Task: estimate the GGA-PBEsol result for rhombohedral Ta2MoCo9 (No. 160) (+1.6% biaxial strain in the (0001) plane).
Answer: lattice constant a 5.147 Å, lattice constant c 18.22 Å, density 11.78 g/cm³, mean distance to the nearest neighbour 2.464 Å, shortest distance from Co to its first shell of neighbours 2.411 Å and longest distance from Co to its first shell of neighbours 2.737 Å

Q: What does GGA-PBEsol give for Co2PtNi (Cmmm) (-2.25% uniaxial strain along [001])?
A: The lattice constant a is 5.051 Å, the lattice constant b is 7.306 Å, the lattice constant c is 2.523 Å, the density is 13.26 g/cm³, the mean distance to the nearest neighbour is 2.523 Å and the shortest distance from Ni to its first shell of neighbours is 2.523 Å.

Q: What does PBE+U give for Na2Mn2F7 (Imm2)?
A: The lattice constant a is 7.416 Å, the lattice constant b is 10.66 Å and the lattice constant c is 7.767 Å.

Task: estimate the PBE+D3(BJ) result for orthorhombic antimony telluride (No. 62) (+1.2% uniaxial strain along [001]).
Answer: lattice constant a 12.41 Å, lattice constant b 4.204 Å, lattice constant c 12.16 Å, density 6.555 g/cm³, mean distance to the nearest neighbour 2.909 Å and shortest distance from Te to its first shell of neighbours 2.852 Å
In experiments on unstrained Sb2Te3 (R-3m), the density is 6.5 g/cm³ (300 K).

Task: estimate the GGA-PBEsol result for 6H-silicon carbide (No. 186) (+1.5% biaxial strain in the (0001) plane).
Answer: lattice constant a 3.127 Å, lattice constant c 15.07 Å, density 3.131 g/cm³, mean distance to the nearest neighbour 1.894 Å, shortest distance from Si to its first shell of neighbours 1.892 Å and longest distance from Si to its first shell of neighbours 1.909 Å
Experiment gives unstrained SiC (α (6H), P63mc) a density of 3.2 g/cm³. Experiment gives unstrained SiC (α, hexagonal, P63mc) a = 3.08, c = 15.11 Å (300 K).

Q: What does GGA-PBEsol give for rhombohedral KNaI2 (No. 166) (-3% biaxial strain in the (0001) plane)?
A: The lattice constant a is 4.572 Å, the lattice constant c is 24.10 Å, the density is 3.607 g/cm³, the mean distance to the nearest neighbour is 3.262 Å, the shortest distance from Na to its first shell of neighbours is 3.203 Å and the longest distance from Na to its first shell of neighbours is 3.203 Å.

Q: What does PBE+U give for orthorhombic europium(II) tetraborate (No. 31)?
A: The lattice constant a is 10.85 Å, the lattice constant b is 4.476 Å and the lattice constant c is 4.284 Å.
Experiment gives it a = 10.731, b = 4.435, c = 4.24 Å (diffraction, on the paper's own axes).

Task: estimate the GGA-PBEsol result for tetragonal BaTi2Sb2S (No. 123) (+0.8% uniaxial strain along [001]).
Answer: lattice constant a 4.668 Å, lattice constant c 6.546 Å, density 5.922 g/cm³, mean distance to the nearest neighbour 2.677 Å, shortest distance from Ti to its first shell of neighbours 2.334 Å and longest distance from Ti to its first shell of neighbours 2.334 Å

Q: What does GGA-PBEsol give for RuFe2Pt (P4/mmm) (-1.6% uniaxial strain along [110])?
A: The lattice constant a is 3.786 Å, the lattice constant c is 3.527 Å, the density is 13.39 g/cm³, the mean distance to the nearest neighbour is 2.587 Å, the shortest distance from Ru to its first shell of neighbours is 2.587 Å and the longest distance from Ru to its first shell of neighbours is 2.694 Å.

Task: estimate the GGA-PBE result for hexagonal Na2SeO (No. 187).
Answer: lattice constant a 4.302 Å, lattice constant c 9.870 Å, density 2.958 g/cm³, mean distance to the nearest neighbour 2.390 Å, shortest distance from Se to its first shell of neighbours 2.499 Å and longest distance from Se to its first shell of neighbours 2.930 Å

Task: estimate the r²SCAN+D3(BJ) result for orthorhombic Sn5ZnO6 (No. 25) (-2% uniaxial strain along [010]).
Answer: lattice constant a 3.859 Å, lattice constant b 11.20 Å, lattice constant c 4.752 Å, density 6.104 g/cm³, mean distance to the nearest neighbour 2.127 Å and shortest distance from Zn to its first shell of neighbours 1.996 Å

Task: estimate the GGA-PBEsol result for tetragonal CaHg2Sb2 (No. 139) (at 2 GPa) (remark: doubtful).
Answer: lattice constant a 4.207 Å, lattice constant c 14.82 Å, density 8.673 g/cm³, mean distance to the nearest neighbour 3.015 Å, shortest distance from Ca to its first shell of neighbours 3.311 Å and longest distance from Ca to its first shell of neighbours 3.311 Å

Task: estimate the r²SCAN result for In6As5N (P31m) (+1.2% biaxial strain in the (0001) plane).
Answer: lattice constant a 7.314 Å, lattice constant c 6.804 Å, density 5.676 g/cm³, mean distance to the nearest neighbour 2.454 Å, shortest distance from N to its first shell of neighbours 2.199 Å and longest distance from N to its first shell of neighbours 2.230 Å

Q: What does GGA-PBE give for DyFe4Ge2 (P42/mnm)?
A: The lattice constant a is 7.223 Å and the lattice constant c is 3.801 Å.
Experiment gives it a = 7.303, c = 3.866 Å (polycrystal, 295 K, powder X-ray diffraction).

Q: What does r²SCAN give for trigonal Ru3SiGe4 (No. 156) (-1.5% biaxial strain in the (0001) plane)?
A: The lattice constant a is 3.840 Å, the lattice constant c is 10.89 Å, the density is 7.423 g/cm³, the mean distance to the nearest neighbour is 2.413 Å, the shortest distance from Si to its first shell of neighbours is 2.374 Å and the longest distance from Si to its first shell of neighbours is 2.574 Å.

Q: What does PBE+D3(BJ) give for InGaSe2 (R3m) (+1.2% uniaxial strain along [11-20])?
A: The lattice constant a is 3.896 Å, the lattice constant c is 24.27 Å, the density is 5.309 g/cm³, the mean distance to the nearest neighbour is 2.569 Å, the shortest distance from Ga to its first shell of neighbours is 2.516 Å and the longest distance from Ga to its first shell of neighbours is 2.617 Å.

Q: What does GGA-PBE give for cubic Mn3ZnN (No. 221) (remark: not the ground state)?
A: The lattice constant a is 3.783 Å, the density is 7.488 g/cm³ and the mean distance to the nearest neighbour is 2.048 Å.
As measured, it has a = 3.902 Å (295 K).

Task: estimate the LDA result for alpha-gallium phosphate.
Answer: lattice constant a 4.831 Å, lattice constant c 10.96 Å, density 3.702 g/cm³ and mean distance to the nearest neighbour 1.580 Å
In the lab, it shows a = 4.87, c = 11.05 Å (trigonal) and a density of 3570 kg/m³.

Task: estimate the GGA-PBEsol result for rhombohedral SnGe7 (No. 160).
Answer: lattice constant a 4.091 Å, lattice constant c 40.17 Å, density 5.367 g/cm³, mean distance to the nearest neighbour 2.476 Å, shortest distance from Sn to its first shell of neighbours 2.570 Å and longest distance from Sn to its first shell of neighbours 2.641 Å

Task: estimate the PBE+D3(BJ) result for monoclinic HfPtS4 (No. 10) (+1% uniaxial strain along [100]).
Answer: lattice constant a 5.690 Å, lattice constant b 3.586 Å, lattice constant c 5.854 Å, density 6.982 g/cm³, mean distance to the nearest neighbour 2.442 Å and shortest distance from Pt to its first shell of neighbours 2.415 Å

Task: estimate the GGA-PBE result for rhombohedral yttrium chromite (No. 167).
Answer: lattice constant a 5.470 Å, lattice constant c 12.83 Å, density 5.662 g/cm³ and mean distance to the nearest neighbour 2.024 Å
Experimentally, YCrO3 (perovskite, Pnma) has a density of 5.746 g/cm³ (from unit-cell volume).

Task: estimate the LDA result for rhombohedral Hf3Nb2C5 (No. 166).
Answer: lattice constant a 3.195 Å, lattice constant c 39.11 Å, density 11.26 g/cm³, mean distance to the nearest neighbour 2.251 Å, shortest distance from Nb to its first shell of neighbours 2.224 Å and longest distance from Nb to its first shell of neighbours 2.242 Å

Task: estimate the GGA-PBEsol result for rhombohedral InScZnO4 (No. 160) (+3% uniaxial strain along [1-100]).
Answer: lattice constant a 3.463 Å, lattice constant c 26.27 Å, density 5.402 g/cm³, mean distance to the nearest neighbour 2.031 Å, shortest distance from Zn to its first shell of neighbours 1.970 Å and longest distance from Zn to its first shell of neighbours 2.052 Å

Task: estimate the GGA-PBEsol result for a free-standing 2D crystal of MgCdCl4 (+1% uniaxial strain in its plane, at right angles to a shortest lattice vector).
Answer: lattice constant a 6.410 Å, lattice constant b 7.530 Å, mean distance to the nearest neighbour 2.529 Å, height between the outermost atoms 2.827 Å, shortest distance from Cd to its first shell of neighbours 2.612 Å and longest distance from Cd to its first shell of neighbours 2.636 Å

Task: estimate the GGA-PBEsol result for trigonal MgZnTe2 (No. 156) (-0.8% biaxial strain in the (0001) plane).
Answer: lattice constant a 4.365 Å, lattice constant c 7.342 Å, density 4.727 g/cm³, mean distance to the nearest neighbour 2.665 Å, shortest distance from Te to its first shell of neighbours 2.632 Å and longest distance from Te to its first shell of neighbours 2.797 Å

Task: estimate the GGA-PBEsol result for tetragonal Hf2Pd (No. 139).
Answer: lattice constant a 3.255 Å, lattice constant c 10.60 Å, density 13.70 g/cm³ and mean distance to the nearest neighbour 2.846 Å
As measured, it has a = 3.251, c = 11.061 Å (X-ray powder diffraction).

Q: What does GGA-PBEsol give for hexagonal Ta2InSnS4 (No. 187) (-0.75% uniaxial strain along [0001])?
A: The lattice constant a is 3.287 Å, the lattice constant c is 34.66 Å, the density is 7.410 g/cm³, the mean distance to the nearest neighbour is 2.532 Å, the shortest distance from Sn to its first shell of neighbours is 2.759 Å and the longest distance from Sn to its first shell of neighbours is 2.778 Å.

Q: What does r²SCAN give for ScInAl2As4 (P4/mmm)?
A: The lattice constant a is 3.836 Å, the lattice constant c is 10.99 Å, the density is 5.273 g/cm³ and the mean distance to the nearest neighbour is 2.713 Å.

Task: estimate the GGA-PBEsol result for trigonal CdZn2O3 (No. 156).
Answer: lattice constant a 3.309 Å, lattice constant c 16.68 Å, density 6.116 g/cm³ and mean distance to the nearest neighbour 2.011 Å

Task: estimate the GGA-PBEsol result for Ag (Fm-3m).
Answer: lattice constant a 4.052 Å, density 10.77 g/cm³ and mean distance to the nearest neighbour 2.865 Å
In experiments on it, a = 4.09 Å (fcc, in calcined multiphase oxide composite powder, XRD Rietveld refinement) and the density is 10470 kg/m³ (298 K).

Q: What does GGA-PBEsol give for tetragonal CaFeF4 (No. 140)?
A: The lattice constant a is 5.331 Å, the lattice constant c is 10.61 Å, the density is 3.785 g/cm³ and the mean distance to the nearest neighbour is 2.052 Å.

Task: estimate the GGA-PBE result for orthorhombic MoCr3O8 (No. 65) (at 6 GPa).
Answer: lattice constant a 6.326 Å, lattice constant b 6.423 Å, lattice constant c 5.890 Å, density 5.273 g/cm³, mean distance to the nearest neighbour 1.918 Å and shortest distance from O to its first shell of neighbours 1.903 Å